Calculated properties

When Bi1 Gd1 Pd1 (F-43m) (transition: Néel) is calculated with r2SCAN+U linear response, the molecular-field Néel point from a linear-response calculation is 26 K, the paramagnetic Curie temperature θp from linear-response theory is -64 K, the spin-wave bandwidth (linear response) is 3 meV and the spin-wave velocity (linear response) is 1.5 km/s. Experimentally, it has a Curie-Weiss temperature of -49.6 K (from the magnetic susceptibility, on a single crystal).
When B3 Mn1 V1 (Cmcm) (transition: Néel) is calculated with r2SCAN linear response, the molecular-field Néel point from a linear-response calculation is 1149 K, the paramagnetic Curie temperature θp from linear-response theory is 1029 K, the spin-wave bandwidth (linear response) is 383 meV and the spin-wave velocity (linear response) is 18.3 km/s.